Computed values

We ran DFT-r2SCAN on zinc-blende ZnS and found that its cell volume per atom is 20 Å^3/atom. As measured, it has a volume of 19.78 Å³/atom (diffraction).

We ran HISS+SOC on kesterite-type ZnCu2GeTe4 ([100] axis strained uniaxially by -2%) and found that its cell volume per atom is 27 Å^3/atom.

When InAlP2 (P3m1) (+3% biaxial strain in the (0001) plane) is calculated with GFN1-xTB (tight binding), the cell volume per atom is 25 Å^3/atom.

We ran PET-OMAD-S (machine-learned potential) on Al3V2 (C2/m) ([001] axis strained uniaxially by -2%) and found that its cell volume per atom is 14 Å^3/atom.

We ran MACE-MPA-0 (machine-learned potential) on CdPdScBa (R3m) and found that its cell volume per atom is 30 Å^3/atom.

We ran rev-vdW-DF2 on AlPSiSe (P3m1) and found that its cell volume per atom is 23 Å^3/atom.

We ran SCAN on ordered Hf0.75Ti0.25N (P4/mmm) and found that its cell volume per atom is 11 Å^3/atom.

When ordered Ga2Al0.5In0.5NAs2 (P1) is calculated with SOGGA11, the cell volume per atom is 19 Å^3/atom.

We ran SOGGA11 on ordered Hg0.75Zn0.25Te (Amm2) (P = 1 GPa) and found that its cell volume per atom is 35 Å^3/atom.

We ran TM on Al2Cs2As2S (C2/m) and found that its cell volume per atom is 29 Å^3/atom.

We ran LAK on Sc2Se2Te (Immm) and found that its cell volume per atom is 28 Å^3/atom.

When Bi2SnZn (I-42d) ([001] axis strained uniaxially by -0.75%) is calculated with DFT-PBEsol, the cell volume per atom is 34 Å^3/atom.

We ran r2SCAN+D3(BJ) on Sn3PtS6Se2 (P3m1) (+1.2% uniaxial strain along [11-20]) and found that its cell volume per atom is 23 Å^3/atom.

We ran SevenNet-0 (machine-learned potential) on MgHg2Se2Te (Immm) and found that its cell volume per atom is 25 Å^3/atom.

When ZnTi2Ge3 (Amm2) is calculated with HSE12s, the cell volume per atom is 16 Å^3/atom.

We ran SCAN+rVV10 on ordered SrS0.75Se0.25 (Pm-3m) and found that its cell volume per atom is 28 Å^3/atom.

We ran DFT-HSE06 on ordered Ge0.6Si0.4 (R-3m) (under biaxial strain of +3% in the (0001) plane) and found that its cell volume per atom is 23 Å^3/atom.

We ran DFT-HSE06 on Cd2Au2YMg (P-3m1) and found that its cell volume per atom is 21 Å^3/atom.

When ordered Mg0.5Zn0.5O (R3m) (under biaxial strain of +2.4% in the (10-10) plane) is calculated with DFT-r2SCAN, the cell volume per atom is 12 Å^3/atom.

When CuYOTe (P4/nmm) is calculated with PET-OMat-S (machine-learned potential), the cell volume per atom is 19 Å^3/atom.

We ran LAK on Al3GaN4 (P-4m2) and found that its cell volume per atom is 11 Å^3/atom.

When NiRuCaO6 (P312) is calculated with SCAN+rVV10, the cell volume per atom is 12 Å^3/atom.

When LiSnAs (R-3m) (-3% biaxial strain in the (10-10) plane) is calculated with DFT-PBEsol, the cell volume per atom is 21 Å^3/atom.

When Zn4BeS5 (I-4m2) is calculated with SOGGA, the cell volume per atom is 18 Å^3/atom.